First-principles data

We ran r2SCAN+U and HSE06 on AlVO$_{3}$ (P2$_{1}$/m, #11) and found that its high-frequency relative permittivity is 3.59, its lattice contribution to the permittivity ε$_{latt}$ is 4.76, its index of refraction (n) is 1.89, its birefringence is 0.191, its sub-gap reflectivity R is 0.095 and its optical polarizability is 5.97 Å³ per formula unit.
We ran HSE on NiSO4 (Cmcm) and found that its high-frequency relative permittivity is 2.99, its index of refraction (n) is 1.73, its birefringence is 0.024, its sub-gap reflectivity R is 0.071 and its optical polarizability is 6.11 Å³ per formula unit. In the lab, it shows a refractive index of 1.695 (powder, at 589 nm, least principal value, grain immersion in white light).
We ran HSE on Cu$_{4}$Mo$_{5}$O$_{17}$ (P$\bar{1}$, #2) and found that its high-frequency relative permittivity is 6.63, its index of refraction (n) is 2.57, its birefringence is 0.252, its sub-gap reflectivity R is 0.194 and its optical polarizability is 48.6 Å³ per formula unit.
We ran r2SCAN+U and HSE06 on Bi12FeO20 (I222) and found that its high-frequency relative permittivity is 5.64, its lattice contribution to the permittivity ε$_{latt}$ is 44.0, its index of refraction (n) is 2.37, its birefringence is 0.045, its sub-gap reflectivity R is 0.166 and its optical polarizability is 77.0 Å³ per formula unit.
When TmNbO$_{4}$ (C2/c, #15) is calculated with HSE, the high-frequency relative permittivity is 4.30, the index of refraction (n) is 2.07, the birefringence is 0.104, the sub-gap reflectivity R is 0.122 and the optical polarizability is 8.89 Å³ per formula unit.
When Sr$_{2}$Ca(PO$_{4}$)$_{2}$ (R$\bar{3}$m, #166) is calculated with HSE, the high-frequency relative permittivity is 2.90, the index of refraction (n) is 1.70, the birefringence is 0.015, the sub-gap reflectivity R is 0.068 and the optical polarizability is 14.9 Å³ per formula unit.
We ran r²SCAN on Bi$_{2}$In$_{4}$S$_{9}$ (P$\bar{3}$c1, #165) and found that its high-frequency relative permittivity is 9.14, its lattice contribution to the permittivity ε$_{latt}$ is 17.2, its index of refraction (n) is 3.02, its birefringence is 0.050, its sub-gap reflectivity R is 0.253 and its optical polarizability is 62.9 Å³ per formula unit.
We ran r2SCAN+U and HSE06 on Mn$_{2}$ZrWO$_{8}$ (Cmmm, #65) and found that its high-frequency relative permittivity is 5.19, its lattice contribution to the permittivity ε$_{latt}$ is 23.5, its index of refraction (n) is 2.28, its birefringence is 0.446, its sub-gap reflectivity R is 0.152 and its optical polarizability is 19.3 Å³ per formula unit.